{"formula": "Y2Sc3AlN6", "sg": "Cm", "case": "neutral N vacancy (next to 1 Al), 36-atom cell, from the pure elements", "xc": "PET-OMAD-S (machine-learned potential)", "formation enthalpy [eV]": 3.76}
{"formula": "hexagonal CdS(10-10) surface", "case": "3.6 Å film", "xc": "GGA-PBEsol", "E_vac − E_CBM [eV]": 3.79, "measured": "CdS (P63mc): electron affinity = 4.8 eV (single crystal, photoemission)"}
{"formula": "RhPt", "sg": "R-3m", "xc": "PET-OMat-S (machine-learned potential)", "V/N [Å^3/atom]": 14.8}
{"formula": "CoNi3Si4", "sg": "R3", "case": "Al substituting for Si (next to 1 Co, 6 Ni and 6 Si), 25% Al", "xc": "GGA-PBEsol", "remark": "doubtful: the average over energy may be far from the value at the Fermi level itself, and can even change the other way", "electronic density of states near the Fermi level (within about 0.4 eV) [states/eV per atom]": 0.339}
{"formula": "InS", "sg": "C2/m", "case": "2D sheet, 2 layers", "xc": "DFT-LDA", "calculated direct band gap [eV]": 1.863, "measured": "bulk InS (orthorhombic, Pnnm): smallest direct gap = 2.58 eV (single crystal, 10 K, optical absorption)"}
{"formula": "Ga3AlO6", "sg": "R3", "xc": "GGA-PBEsol", "V/N [Å^3/atom]": 9.4}
{"formula": "AgHg3Li12", "sg": "Pm-3m", "xc": "PW91", "electronic density of states near the Fermi level (within about 0.4 eV) [states/eV per atom]": 0.413}
{"formula": "B1 LiH(110) surface", "case": "4.2 Å film", "xc": "GGA-PBEsol", "remark": "doubtful", "closest atom–atom distance [Å]": 1.919}
{"formula": "B5N2P2As", "sg": "Cm", "case": "neutral P_B (site 3 of 5), 40-atom cell", "xc": "PBE+D3(BJ)", "calculated largest gap near E_F [eV]": 0.494, "calculated ε(lowest unoccupied) − ε(highest occupied) [eV]": 0.494}
{"formula": "Al2PAs", "sg": "P3m1", "case": "neutral As vacancy, under +1.2% of biaxial strain in the (0001) plane, 36-atom cell", "xc": "HSE", "remark": "doubtful", "net spin magnetization integrated over the cell [μ_B]": 1}
{"formula": "InGa2AlO6", "sg": "R3", "case": "Hg_In, 1 in 4", "xc": "PBE+D3", "calculated largest gap near E_F [eV]": 2.007, "calculated ε(lowest unoccupied) − ε(highest occupied) [eV]": 0.000}
{"formula": "Mg2AgCuSb2", "sg": "R3m", "xc": "GGA-PBE", "electronic density of states near the Fermi level (within about 0.4 eV) [states/eV per atom]": 0.170}
{"formula": "Ge3Si3N8", "sg": "R3", "case": "neutral V_Si, 28-atom cell", "xc": "GGA-PBE", "net spin magnetization integrated over the cell [μ_B]": 4}
{"formula": "Hg2Zn3SeTe4(010) surface", "sg": "Imm2", "case": "6.5 Å film", "xc": "DFT-LDA", "E_vac − E_CBM [eV]": 4.30}
{"formula": "Y3AlO6(010) surface", "sg": "Cm", "case": "3.5 Å film", "xc": "revPBE", "valence band maximum below the vacuum level [eV]": 4.90}
{"formula": "BaMnO3", "sg": "P63mc", "case": "neutral Mn_Ba, 30-atom cell", "xc": "PW91", "net spin magnetization integrated over the cell [μ_B]": 22.99, "maximum local spin moment [μ_B]": 4.471}
{"formula": "Mo2SeSTe2", "case": "2D sheet", "xc": "HSE", "remark": "doubtful", "valence band maximum below the vacuum level [eV]": 6.10}
{"formula": "4H-Ge(0001) surface", "sg": "P63/mmc", "case": "13.4 Å film, hydrogen-capped", "xc": "GGA-PBEsol", "E_vac − E_CBM [eV]": 4.04}
{"formula": "Be12Ti", "sg": "C2/m", "xc": "GGA-PBE", "cell parameter a [Å]": 8.445, "length of lattice vector b [Å]": 7.338, "c-axis length [Å]": 4.179}
{"formula": "In3AlGaAs5", "sg": "Cm", "xc": "PET-OMAD-S+D3(BJ) (machine-learned potential)", "V/N [Å^3/atom]": 25.1}
{"formula": "TiCoNiSi6", "sg": "P3m1", "case": "Ge_Si (next to 3 Co, 6 Si and 1 Ti), 1 in 24", "xc": "PET-MAD-S 1.6 (machine-learned potential)", "substitution energy E_sub [eV]": 0.57}
{"formula": "InAlO3", "sg": "R3c", "case": "(11-20) surface, 5.2 Å film", "xc": "r²SCAN", "E_vac − E_CBM [eV]": 4.44}
{"formula": "In3AsSb2", "sg": "Imm2", "xc": "GGA-PBEsol", "V/N [Å^3/atom]": 32.1}
{"formula": "HfSnSeS3", "case": "2D sheet", "xc": "GGA-PBEsol", "remark": "doubtful: it includes the strain energy of another functional's geometry", "alloy formation energy referenced to the corresponding HfSnS4 and HfSnSe4 sheets [meV/atom]": -5.815}